Calculated properties

formula & symmetry & case & theory & remark & result & observed \\
\hline
CaC6 & R-3m & Zr substituting for Ca, 1 in 8 & r²SCAN & - & a 4.327 Å; length of lattice vector c 13.23 Å; average distance from the dopant site to its 12 nearest neighbors 2.552 Å; volume change per atom -1.298 % & - \\
In2SnTeO8 & Cmmm & (010) surface, 10.5 Å film & HSE & - & ionization potential 8.49 eV & - \\
MgRh4In3 & I4/mmm, No. 139 & In-site Tl (site 1 of 2), 16.7% Tl & r²SCAN & - & average DOS within approximately ±0.4 eV of the Fermi level 0.252 states/eV per atom & - \\
Sr2Pt2AlGa3Si2 & C2, No. 5 & - & r²SCAN & - & average distance d_avg from Al to the 8 nearest atoms 2.814 Å; average distance d_avg from Ga to the 8 nearest atoms 2.820 Å & - \\
LaZnSi & P63/mmc & neutral C interstitial, 36-atom cell & vdW-DF-cx & - & average DOS within approximately ±0.4 eV of the Fermi level 0.519 states/eV per atom & - \\
SrGaBi & Pnma, No. 62 & neutral missing Bi atom, 24-atom cell, from the pure elements & optB88-vdW & doubtful: it includes the strain energy of another functional's geometry & formation energy E_f 1.45 eV & - \\
NbMo5 & C2/m, No. 12 & Nb-site W, 1 in 6 & TM & - & average DOS within approximately ±0.4 eV of the Fermi level 0.567 states/eV per atom & - \\
CoCuAl2 (110) surface & Fm-3m, No. 225 & 10.2 Å film & WC & - & average DOS within approximately ±0.2 eV of the Fermi level 0.608 states/eV per atom & - \\
Ca5Al4 & C2/m, No. 12 & Al-site Si (next to 1 Al), 1 in 16 & HSE & - & average DOS within approximately ±0.4 eV of the Fermi level 0.522 states/eV per atom & - \\
Sb3Te2 & R-3m, No. 166 & neutral missing Sb atom (6-fold site), 65-atom cell, Te-rich & r²SCAN & - & formation energy E_f 1.84 eV & - \\
AlB2-type yttrium diboride & P6/mmm, No. 191 & - & r²SCAN & - & a 3.300 Å; length of lattice vector c 3.864 Å & a = 3.304, c = 3.846 Å (diffraction) \\
LiC2HO2 & P-1, No. 2 & O-site N (site 2 of 2), 1 in 16 & GW (G₀W₀@r²SCAN) & - & calculated widest gap in the density of states around EF 4.996 eV; calculated electronic gap between occupied and empty levels 4.996 eV & - \\
RbHI2 & I4/mcm, No. 140 & - & HSE & - & calculated density 3.575 g/cm3; mean NN distance 2.395 Å; a 8.226 Å; length of lattice vector c 9.342 Å; average distance d_avg from Rb to the 8 nearest atoms 3.862 Å & - \\
ScGaAl & P-6m2, No. 187 & Sc-site Ta, 1 in 12 & r²SCAN & - & a 4.338 Å; length of lattice vector c 3.221 Å; average distance from the dopant site to its 14 nearest neighbors 3.001 Å; volume change per atom -1.213 % & - \\
Ta6CrAlC4 & P-6m2, No. 187 & neutral Al-on-Ta antisite defect (site 1 of 3), 48-atom cell & r²SCAN & - & average DOS within approximately ±0.4 eV of the Fermi level 0.322 states/eV per atom & - \\
Zr4GaAl & P4/mcc, No. 124 & neutral Zr-on-Al antisite defect, 24-atom cell & GGA-PBEsol & - & average DOS within approximately ±0.4 eV of the Fermi level 1.001 states/eV per atom & - \\
Ti3Nb2CN4 & I4mm & neutral N vacancy (site 2 of 4), 50-atom cell & r²SCAN & - & average DOS within approximately ±0.4 eV of the Fermi level 0.393 states/eV per atom & - \\
MnP-type platinum monogermanide (110) surface & - & 9.4 Å film & HSE03 & - & average DOS within approximately ±0.2 eV of the Fermi level 0.350 states/eV per atom & - \\
aluminum orthovanadate & P2/c, No. 13 & neutral Li in an interstitial position, 24-atom cell & TASK & - & total spin moment per cell 1 μB; max. atomic spin moment ms 0.915 μB & - \\
stannite copper zinc tin selenide & - & Cu-site Zr, 1 in 10 & GGA-PBEsol & - & energy of substitution -0.63 eV & - \\
ZrSn2PtSe8 & C2, No. 5 & two-dimensional (2D) nanosheet, 1 layer & BEEF-vdW & - & me* 0.53 mₑ & - \\
BaSrAg2P2 & P-3m1, No. 164 & P-site S, 1 in 8 & r²SCAN & - & a 4.450 Å; length of lattice vector c 8.681 Å; average distance from the dopant site to its 3 nearest neighbors 2.739 Å; volume change per atom 0.434 % & - \\
ScCo4Sb2 & P42/mnm & (100) surface, 3.6 Å film & HSE & - & average DOS within approximately ±0.2 eV of the Fermi level 0.322 states/eV per atom; degree of spin polarisation around EF -36.36 %; max. atomic spin moment ms 2.114 μB & - \\
MoGaO3 (001) surface & C2/c, No. 15 & 7.8 Å film & N12 & not the ground state & max. atomic spin moment ms 2.250 μB & - \\